Simulation summary

- ScMnCo in Imma, +2.25% shear strain between [010] and [001]: DFT-PBEsol (remark: not the ground state) average DOS within approximately ±0.2 eV of the Fermi level 0.936 states/eV per atom, near-E_F spin polarization 7.26 %, largest local magnetic moment (spin contribution) 0.867 μB, strain energy per atom 1.873 meV/atom, stress in shear 2.018 GPa
- As3Br3Te2W4 in Pm, no. 6: optB86b-vdW average DOS within approximately ±0.4 eV of the Fermi level 0.508 states/eV per atom
- vacancy-ordered double perovskite Cs2SnCl6 in Fm-3m: GW (G0W0@PBEsol) computed E_g 5.23 eV [experiment: band gap 3.9 eV (vacancy-ordered double perovskite)]
- GeSb2SeTe3, free-standing 2D crystal, in-plane ε_xx = ε_yy = +4%: HSE06@PBE (remark: doubtful) E_vac − E_CBM 4.28 eV
- InGaN2 in P-4m2, -1% biaxial strain in the (001) plane: DFT-PBEsol strain energy per atom 1.834 meV/atom, average in-plane normal stress (+ tensile, − compressive) -2.046 GPa
- B2MoTi in I41md, no. 109: DFT-PBEsol (remark: doubtful: it includes the strain energy of another functional's geometry) ΔH_f -0.89 eV/atom
- Cu2WS4 (copper tungsten sulfide), free-standing 2D crystal, uniaxial strain of +1% in the sheet plane, transverse to the shortest primitive vector: PET-OMat-S (machine-learned potential) (remark: without LO-TO splitting) top zone-centre optical mode 442 cm^-1
- SnSiGe2 in P-4m2, +1.2% uniaxial strain along [001]: PET-MAD-S 1.6 (machine-learned potential) mean atomic volume 25.0 Å3/atom
- Ge2O6Sn in C2, no. 5: DFT-PBE ΔH_f -1.53 eV/atom
- AlInO6Sc2 in R3, no. 146, (0001)-plane biaxial strain: +1%: hybrid DFT (HSE06) computed E_g 5.43 eV
- Cl6LaY in P-6, no. 174, (0001)-plane biaxial strain: +3%: HSE03 computed E_g 5.09 eV
- C2SiTa in R3m, no. 160, -1.6% [1-100] uniaxial strain: PET-OMAD-S (machine-learned potential) mean atomic volume 12.1 Å3/atom
- Zn3InAlO6 in R3m, -3.6% uniaxial strain along [1-100]: DFT-PBE computed smallest direct gap 1.341 eV
- α-Sn in Fd-3m: DFT-PBE mean atomic volume 36.8 Å3/atom [experiment: volume 34.19 Å³/atom (diffraction)]
- CrF12K4Pt in R-3m, no. 166, (0001)-plane biaxial strain: +1%: HSEsol largest local magnetic moment (spin contribution) 1.722 μB
- Ge3O8Zr in P2/m, no. 10: DFT-PBE reciprocal of the direction-averaged inverse hole effective mass 1.628 m_e
- ScNbO4 in P-4m2, at 2 GPa: DFT (LDA) (remark: doubtful) m_e* 0.59 m_e
- Se4SnTi in P3m1, no. 156: PBE+D3(BJ) mean atomic volume 23.5 Å3/atom
- ordered Hf0.75Ti0.25Se2, free-standing 2D crystal, uniaxial strain of +1% in the sheet plane, transverse to the shortest primitive vector: DFT-PBEsol ionization potential 5.49 eV
- argutite (germania), (001)-plane biaxial strain: +1.5%: DFT-PBE (remark: doubtful) static relative permittivity 17.3 [experiment: unstrained GeO2 (P42/mnm): static permittivity 14.5 (single crystal, in the basal plane, infrared reflectance)]
- AlBIn6N8 in P-42m, no. 111: MACE-MPA-0 (machine-learned potential) arithmetic mean of the Voigt and Reuss shear moduli 57.62 GPa, Young's modulus (Voigt–Reuss–Hill average) 151.0 GPa, elastic stiffness coefficient c11 176.8 GPa, elastic stiffness coefficient c12 108.1 GPa, elastic stiffness coefficient c13 110.1 GPa, elastic stiffness coefficient c33 182.2 GPa
- NbO4Ru in Cmmm, no. 65: DFT (LDA) (remark: doubtful: it includes the strain energy of another functional's geometry) ΔH_f -2.11 eV/atom
- As3GaIn3Sb in Pm, no. 6, (001)-plane biaxial strain: -2.25%: PET-OMat-S (machine-learned potential) strain energy per atom 8.614 meV/atom, average in-plane normal stress (+ tensile, − compressive) -2.048 GPa
- TiCl2 (titanium dichloride), free-standing 2D crystal, constrained to the TiS2 lattice: LDA+SOC average DOS within approximately ±0.2 eV of the Fermi level 0.963 states/eV per atom
- BaCo2As2 in I4/mmm, +3% biaxial strain in the (001) plane: DFT-PBEsol unit-cell parameter a 3.936 angstrom, unit-cell parameter c 12.27 angstrom, mass density 7.075 g/cc, mean nearest-neighbor separation 2.513 angstrom, shortest Co nearest-neighbour distance 2.303 angstrom, longest Co–neighbour distance in the first coordination sphere 2.303 angstrom [experiment: unstrained BaCo2As2 (I4/mmm): a = 3.954, c = 12.652 Å (powder X-ray diffraction)]
- MoSe2Te2W in P-6m2, no. 187: PBEsol0 computed E_g 1.79 eV
- ZnFeCr4S8 in F-43m: MACE-MPA-0 (machine-learned potential) (remark: not the ground state) minimum optical phonon frequency ω_min at the Γ point (imaginary modes negative) 101.3 cm^-1
- Na2MgCd in P63/mmc, +3% uniaxial strain along [1-100]: DFT-PBE (remark: without LO-TO splitting) top zone-centre optical mode 190 cm^-1
- Ti (titanium) in P6/mmm, no. 191, +1.6% biaxial strain parallel to (11-20), zero out-of-plane strain: DFT (LDA) (remark: without LO-TO splitting) top zone-centre optical mode 216 cm^-1
- germanium-I: hybrid DFT (HSE06) computed smallest direct gap 0.294 eV
- tetragonal BTO in P4mm, no. 99, uniaxial strain ∥ [001]: +1%, transverse dimensions constant: rigid-ion Morse (force field) (remark: doubtful) strain energy per atom 0.891 meV/atom, tension-positive uniaxial stress 2.177 GPa
- Sb2SrZn2 in P-3m1, no. 164, +3% [11-20] uniaxial strain: DFT-PBEsol strain energy per atom 4.761 meV/atom, tension-positive uniaxial stress 2.024 GPa